First-principles data

Compound, Symmetry, System, Functional, Volume [A^3/atom], lab value
PbSnZn₂Te₄, No. 12, -, HSE, 28.2, -
CaNiCu, No. 74, -, r²SCAN, 15.8, -
orthorhombic potassium niobate, -, +0.8% biaxial strain in the (010) plane, r²SCAN+D3(BJ)-ATM, 13.1, unstrained KNbO3 (Amm2): volume = 12.94 Å³/atom (diffraction)
Mg3Ge2CN6, C2/m, -, r²SCAN, 12.2, -
Mg₂Cd₃S₃Te₂, No. 160, -, HSE, 28.3, -
ZrTa₂Nb₂, No. 12, -, r²SCAN+SOC, 18.9, -
CAS2, No. 147, -, HSE, 12.9, CaAl2Si2O8 (P-1): volume = 12.87 Å³/atom (diffraction)
GeSiCSn, No. 156, at 10 GPa, GGA-PBEsol, 16.9, -
AuCuAl2O4, P-6m2, at 4 GPa, PET-OMAD-S (machine-learned potential), 10.3, -
Cd₂HgSSe₂, No. 156, -, HISS+SOC, 27.3, -
3R β-CuCNS, No. 160, +2% uniaxial strain along [11-20], GGA-PBEsol, 16.7, unstrained CuCNS (Pbca): volume = 16.53 Å³/atom (diffraction)
Pb₃SnSe₃Te, No. 160, -1% biaxial strain in the (0001) plane, GFN1-xTB (tight binding), 25.8, -
ordered Hg₀.₂Zn₀.₈Te, No. 160, +1.5% uniaxial strain along [1-100], MACE-MPA-0 (machine-learned potential), 31.4, -
ordered Hf₀.₅Ti₀.₅Li, No. 99, -, GGA-PBEsol, 19.3, -
Hf₃VC₂N₂, No. 99, -, MACE-MPA-0 (machine-learned potential), 11.5, -
Sc₄PAsBi₂, No. 10, at 1.5 GPa, r²SCAN, 22.7, -
bismuth oxyselenide, No. 139, +3% biaxial strain in the (100) plane, HSE, 19.1, unstrained Bi2O2Se (I4/mmm): volume = 18.49 Å³/atom (diffraction)
Sc₃GaO, No. 47, -, r²SCAN+D3(BJ)-ATM, 16.6, -
lutetium monosilicide, No. 63, -, GGA-PBEsol, 19.4, -
thallium bismuth sulfide, No. 166, at 2 GPa, PET-OMat-S (machine-learned potential), 26.5, "TlBiS2 (R-3m) at ambient pressure: volume = 26.59 Å³/atom (295 K, diffraction)"
CaHOF, No. 31, -, rMS-RPBEl, 13.1, -
ordered In₀.₄Ga₀.₆N, No. 119, at 2 GPa, PET-OMat-S (machine-learned potential), 13.2, -
Mg₂Pb₂SnS₅, No. 160, -1.2% uniaxial strain along [0001], MACE-MPA-0 (machine-learned potential), 22.9, -
NaO₂Cl, No. 63, -, r²SCAN, 15.1, -
Na2BrF, P4/mmm, -, GGA-PBEsol, 20.6, -
VRhSn, No. 216, -, GGA-PBEsol, 17.8, -
TiIr₂Ga, No. 225, -, r²SCAN, 14.4, -
Ca₄OS₃, No. 31, -, GGA-PBEsol, 24.5, -
ordered Si₂.₅Ge₁.₅C, No. 160, at 4 GPa, optPBE-vdW, 16.4, -
ordered Hf₀.₅Ti₀.₅Se₂, No. 10, -, HSE06+D3(BJ), 22.0, -
V2Ru5Ir, Amm2, -, HSEsol, 13.0, -
VRhZn, No. 129, -2% biaxial strain in the (001) plane, GGA-PBEsol, 13.0, -